Computed values

Crystal; Symmetry; System; Method; Remark; Result; experimental value
SnO; Pmn21; -; DFT-r2SCAN; doubtful: it includes the strain energy of another functional's geometry; energy difference ΔE with respect to the Cmc21 phase -63.93 meV per atom; -
magnesium mercury tungsten oxide (MgHgW2O8); #3; -; DFT-PBEsol; doubtful: it includes the strain energy of another functional's geometry; E_form -2.0 eV atom⁻¹; -
platinum sulfide (PtS2); #164; +2% equibiaxial strain in (0001), other strain components zero; DFT (LDA); without LO-TO splitting; ω_max(Γ) 338 1/cm; PtS2 (P-3m1): highest zone-centre phonon = 343 cm⁻¹ (film, Raman)
indium gallium oxide (InGaO3); #148; sheared by +2.25% between the [1-100] and [11-20] axes; DFT-PBE; -; calculated band-gap energy 1.5 eV; unstrained InGaO3 (β-Ga2O3 type, C2/m): band gap = 3.3 eV (approximate)
copper zinc titanium sulfide (Cu2ZnTiS4); #82; -; DFT-PBE; -; V/N 19 A^3/atom; -
barium iridium boride (BaIr2B2); #139; -; PET-OMat-S (machine-learned potential); -; E_form -0.5 eV atom⁻¹; -
SnGeSi2O8; P1; -1.2% biaxial strain in the (001) plane; DFT-PBEsol; -; "ΔE vs. the undeformed cell 0.766 meV per atom; average in-plane normal stress (+ tensile, − compressive) -0.345 GPa"; -
ordered Ge0.5Si2.5N4; #166; -3% equibiaxial strain in (0001), other strain components zero; DFT-PBEsol; without LO-TO splitting; ω_max(Γ) 1016 1/cm; -
Cs2SnI6; Fm-3m; -; DFT (LDA); -; bulk modulus K 20 GPa; -
Zr2TaNbS4Se4; -; sheet, +0.75% biaxial strain in its plane; DFT-r2SCAN; -; "ΔE vs. the undeformed cell 1.179 meV per atom; average in-plane stress (tensile positive) 0.725 N/m"; -
CdBiS2Cl; Pnma; -2% biaxial strain in the (100) plane; DFT-PBEsol; -; conduction-band effective mass 0.42 m₀; -
Bi2Te2Se; #166; -4.5% equibiaxial strain in (0001), other strain components zero; SevenNet-0+D3(BJ) (machine-learned potential); -; "ΔE vs. the undeformed cell 42.68 meV per atom; average in-plane normal stress (+ tensile, − compressive) -5.380 GPa"; -
SnGeSi4; #20; -; PET-MAD-S 1.6 (machine-learned potential); -; "isotropic shear modulus μ (Hill approximation) 44.74 GPa; polycrystalline Young's modulus (Hill) 111.9 GPa; frequency of the highest optical mode at Γ in the computed cell 460.9 1/cm; E − E(Imm2 ordering) -6.527 meV per atom; ν_H 0.250; empirically estimated Vickers hardness 6.755 GPa"; -
lanthanum yttrium aluminum oxide (La2YAlO6); #156; -; DFT-PBE; without LO-TO splitting; ω_max(Γ) 666 1/cm; -
erbium niobium oxide (ErNbO4); #119; (001) in-plane biaxial strain of +3%; DFT-PBEsol; -; net magnetization 0.5 μB per atom; -
LaSbIn2O6; #155; -; DFT-HSE06; -; calculated band-gap energy 2.2 eV; -
Sn2Re2S7Se; #156; -; DFT-PBE; -; D(E) averaged from about 0.4 eV below to about 0.4 eV above E_F 0.357 states/eV per atom; -
Rb2SBr3I3; #160; sheared by +4.5% between the [0001] and [1-100] axes; DFT-PBEsol; doubtful; conduction-band effective mass 0.25 m₀; -
NbWSi4; C2/m; +1.5% biaxial strain in the (100) plane; DFT-PBE; -; "maximum first-shell bond length around silicon 2.743 Å; perpendicular strain ε_⊥ along the (100) normal -0.576 %"; -
ordered Cd0.2Zn0.8Se; #119; (100) in-plane biaxial strain of -3%; PET-OMAD-S (machine-learned potential); -; "ΔE vs. the undeformed cell 14.33 meV per atom; average in-plane normal stress (+ tensile, − compressive) -3.260 GPa"; -
MgHgZn2O4; P3m1; +6.75% shear strain between [0001] and [1-100]; PBEsol+D3(BJ); -; lowest optical phonon frequency at Γ (imaginary shown as negative) 38.88 1/cm; -
cubic BaZrO3; Pm-3m; +1.6% uniaxial strain along [111]; PET-OMAD-S (machine-learned potential); -; "ΔE vs. the undeformed cell 2.374 meV per atom; tension-positive uniaxial stress 3.234 GPa"; -
Hf5CN4; #166; (0001) in-plane biaxial strain of +3%; DFT-PBEsol; -; perpendicular strain ε_⊥ along the (0001) normal -2.158 %; -
gold copper chloride (AuCuCl2); #160; at a pressure of 1.5 GPa; PET-OMat-S (machine-learned potential); -; V/N 21 A^3/atom; -